DFT results

| compound | symmetry | case | method | volume [Å³/atom] | experiment |
|---|---|---|---|---|---|
| Ti4ZnCoN2 | Amm2 | +2.4% biaxial strain in the (010) plane | PBEsol | 12 | - |
| ZrHfGe | P4/nmm | - | BEEF-vdW | 20 | - |
| In2B2P3Sb | R3m | - | r²SCAN | 20 | - |
| PdSr₃Ba | I4mm | - | PBEsol | 45 | - |
| InLaSi₂ | P3̄m1 | - | MACE-MPA-0 (machine-learned potential) | 24 | - |
| Cd₅SSe₃Te | R3m | at a pressure of 8 GPa | HSE06 | 26 | - |
| Hg₅CdTe₆ | P31m | - | r²SCAN0 | 35 | - |
| BiLaBa₂O₆ | C2/m | -1.5% uniaxial deformation along [010] | HSE12 | 17 | - |
| GaCu₄Y | Cmmm | - | PBEsol | 15 | - |
| GaAlAsSb | Pmc21 | - | LDA | 25 | - |
| BiHgLiF₆ | P3 | - | SevenNet-0 (machine-learned potential) | 13 | - |
| CsGeSbCl₆ | P312 | - | PET-OMAD-S (machine-learned potential) | 35 | - |
| Cd₂CaSb₂ | P3̄m1 | at a pressure of 8 GPa | BEEF-vdW | 26 | Cd2CaSb2 (P-3m1) at ambient pressure: volume = 28.44 Å³/atom (diffraction) |
| InGa₂Sc₂N₅ | Immm | - | r²SCAN | 11 | - |
| Mg4P2O | I4/mmm | - | HSE06 | 15 | - |
| MgScNO | P4/mmm | - | LDA | 10 | - |